{"formula": "perovskite potassium nickel trifluoride", "xc": "revPBE", "atomic volume [A^3/atom]": 14.0}
{"formula": "magnesite (MgCO3)", "sg": "R-3c", "xc": "PBEsol, at 300 K with vibrations, on the crystal relaxed again in that", "atomic volume [A^3/atom]": 9.5, "measured": "volume = 9.32 Å³/atom (diffraction)"}
{"formula": "quartz-type germanium dioxide", "xc": "revPBE", "atomic volume [A^3/atom]": 15.0, "measured": "volume = 13.54 Å³/atom (298 K, diffraction)"}
{"formula": "PrLuSe3", "sg": "Cmcm, orthorhombic", "xc": "PBE0", "atomic volume [A^3/atom]": 26.4, "measured": "volume = 25.67 Å³/atom (193 K, diffraction)"}